Calculated properties

When the Ag2 Sb1 Se1 Te2 (110) surface in Cmc21 (thickness t = 12.4 Å) is calculated with r2SCAN+rVV10, the theoretical band gap is 0.00 eV.

When the Al1 Fe1 Ge1 (001) surface in P4/nmm (thickness t = 5.5 Å) is calculated with r²SCAN, the density of states within about 0.2 eV of the Fermi level is 0.731 states/eV per atom.

We ran MACE-MPA-0 (machine-learned potential) on the (10-10) surface of ScAg2InO4 in P-3m1 (5.6 Å film) and found that its surface energy is 0.62 J/m2.

When a 2D sheet of germanium monoxide is calculated with HSE06, the electron affinity is 2.57 eV.

We ran r²SCAN on the neutral Si vacancy (site 2 of 2) in Ge3 Si2 in I-4m2 (Si-rich environment, 30 atoms per supercell) and found that its formation energy is 3.10 eV.

When the In8 Sr1 (100) surface in I4/mmm (thickness t = 19.6 Å) is calculated with LDA (remark: doubtful: it includes the strain energy of another functional's geometry), the surface energy is 0.49 J/m2.

When the As1 Ca1 F1 Rh1 (101) surface in P4/nmm (thickness t = 10.8 Å) is calculated with SOGGA, the work function is 3.96 eV.

We ran HSE06+D3(BJ) on a neutral P self-interstitial in antimony phosphide in P-1 (Sb-rich environment, 36 atoms per supercell) (remark: doubtful: it includes the strain energy of another functional's geometry) and found that its formation energy is 0.23 eV.

We ran r2SCAN+D3(BJ) on Lu5ScIrO12 in P1 and found that its volume is 12.4 Å³/atom.

We ran r2SCAN+D3(BJ) on H2 I1 Na1 in P21/m and found that its volume is 23.0 Å³/atom.

We ran HSE06 on P substituting for Sb (next to 2 Al and 2 Ga) in Al1 As4 Ga5 Sb2 in Pmm2 (25% P doping) and found that its theoretical widest gap near the Fermi level is 1.115 eV and its theoretical gap between filled and empty levels is 1.115 eV.

We ran HSE06 on strontium stannate in Imma and found that its theoretical widest gap near the Fermi level is 3.471 eV and its theoretical gap between filled and empty levels is 3.471 eV. In the lab, SrSnO3 (perovskite, Pnma) shows an optical gap of 4.06 eV.

We ran MACE-MPA-0 (machine-learned potential) on Ag2 Cr2 Se6 Ti1 in P-31m and found that its volume is 21.4 Å³/atom.

We ran SevenNet-0 (machine-learned potential) on the neutral Zr vacancy (8-fold site) in Ge3 O1 Zr5 in P63/mcm (pure-element reservoirs, 36-atom supercell) and found that its formation energy is 1.94 eV.

We ran rVV10 on Sn4PtS8Se2 in P3m1 and found that its elastic constant C33 is 31.94 GPa, its elastic constant C44 is 10.93 GPa and its Poisson's ratio (Hill average) is 0.268.

We ran SOGGA on the (110) surface of SrSbS2I in P21/m (4.2 Å film) (remark: doubtful: it includes the strain energy of another functional's geometry) and found that its surface energy is 0.18 J/m2.

When the neutral C vacancy (site 3 of 4) in C7 Ti1 Zr6 in R-3m (pure-element reservoirs, 42-atom supercell) is calculated with SG4 (remark: doubtful: it includes the strain energy of another functional's geometry), the formation energy is 0.76 eV.

When SrBiSe2F in P4/nmm is calculated with HSE06+D3, the lattice constant a is 4.128 Å, the lattice constant c is 14.63 Å, the density is 6.309 g/cm³, the mean distance to the nearest neighbour is 2.636 Å and the mean spacing of the layers is 14.63 Å.

We ran PET-MAD-S 1.6 (machine-learned potential) on the Bi1 Pd2 (110) surface in Cmc21 (thickness t = 10.1 Å) and found that its surface energy is 0.53 J/m2.

We ran LDA on the Cd1 Hg1 Se5 Zn3 (100) surface in Imm2 (thickness t = 8.2 Å) and found that its ionization potential is 5.64 eV.

We ran optB88-vdW on As substituting for Sn (8-fold site) in Ba1 Pt1 Sn3 in I4mm (1/15 substitution) (remark: doubtful: it includes the strain energy of another functional's geometry) and found that its substitution energy is 0.15 eV.

We ran r²SCAN on Ag1 Al4 Cu1 Ni1 Pt1 in Pmm2 and found that its mean distance from Ni to its 12 nearest neighbours is 2.702 Å.

We ran WC on a neutral Pt antisite on the Al site in Al1 Cu3 Pt1 in R3m (pure-element reservoirs, 35-atom supercell) (remark: doubtful: it includes the strain energy of another functional's geometry) and found that its formation energy is -1.57 eV.

We ran r²SCAN on S3 Se1 Zr8 in Imm2 and found that its formation energy is -1.19 eV/atom.

When a thin (110)-oriented layer of Hf3 Pt2 Sc1 (roughly 8 angstroms thick, using the ordered phase's crystallographic axes, outermost scandium atoms replaced by titanium) is calculated with HSE06, the density of states within about 0.2 eV of the Fermi level is 0.546 states/eV per atom, the spin polarisation near the Fermi level is 1.52 % and the largest spin moment on one atom is 1.230 μB.

When cubic perovskite lead metagermanate is calculated with MACE-MPA-0 (machine-learned potential), the bulk modulus is 172 GPa. As measured, it has a bulk modulus of 196 GPa (powder, Birch-Murnaghan fit to diamond-anvil-cell P-V data).

When O4 Ti1 V1 in C2221 is calculated with GGA-PBEsol, the magnetic moment is 0.16 μB/atom.

When the ZrSi2-type hafnium digermanide (100) surface (thickness t = 9.5 Å) is calculated with r2SCAN+SOC, the density of states within about 0.2 eV of the Fermi level is 0.486 states/eV per atom.

When the (100) surface of ZnGeO3 in Pnma (7.6 Å film) is calculated with r²SCAN, the electron affinity is 4.84 eV.

When the Fe1 La1 Si2 (100) surface in Cmcm (thickness t = 10.3 Å) is calculated with GGA-PBEsol, the surface energy is 1.74 J/m2.

We ran r2SCAN+D3(BJ) on In1 O3 Sb1 in R-3 (remark: doubtful) and found that its electron effective mass is 1.34 m_e.

When a neutral Al antisite on the Y site in Al4 Au3 Sn1 Y2 in P-4m2 (supercell of 40 atoms) is calculated with LDA, the density of states within about 0.4 eV of the Fermi level is 0.327 states/eV per atom.